HSEsol gives hexagonal diamond Si a calculated electronic band gap of 0.92 eV. When Si (P63/mmc) is measured, the band gap is 1.2 eV (4-layer polytype, optical transmission).
rev-vdW-DF2 predicts that a slab model of the (110) surface of NaLiGaH₂ (about 8 Å thick (on the ordered crystal's own axes), with Ag for the outermost Na) has a vacuum work function of 3.56 eV.
PBEsol gives Ti₂MoAl [Fm3̄m] (remark: doubtful: the average over energy may be far from the value at the Fermi level itself, and can even change the other way) a density of electronic states g(E) within roughly 0.4 eV on either side of the Fermi level of 0.677 states/eV per atom.
PET-OMAD-S (machine-learned potential) gives a neutral carbon-on-silicon antisite (C_Si) (3-fold site) in Si₂CGe [R3m] (28-atom cell, from the pure elements) a formation energy of 4.80 eV.
RPBE predicts that VNbO₄(100) [P4̄2₁m] (4.7 Å film) has a magnetic moment of 0.33 μB/atom.
PBEsol predicts that Cd3HgSe4 [P-43m] (remark: doubtful: it includes the strain energy of another functional's geometry) has an alloy formation enthalpy from the F4̄3m parent compounds HgSe and CdSe of 3.409 meV per atom.
PBE0@PBE gives a nanosheet of 2H-WTe₂ (2 layers) an ionization potential of 5.16 eV.
LDA predicts that Ga₃Al₃As₃Bi₂Sb(010) [Cm] (6.4 Å film) has a calculated electronic band gap of 0.19 eV.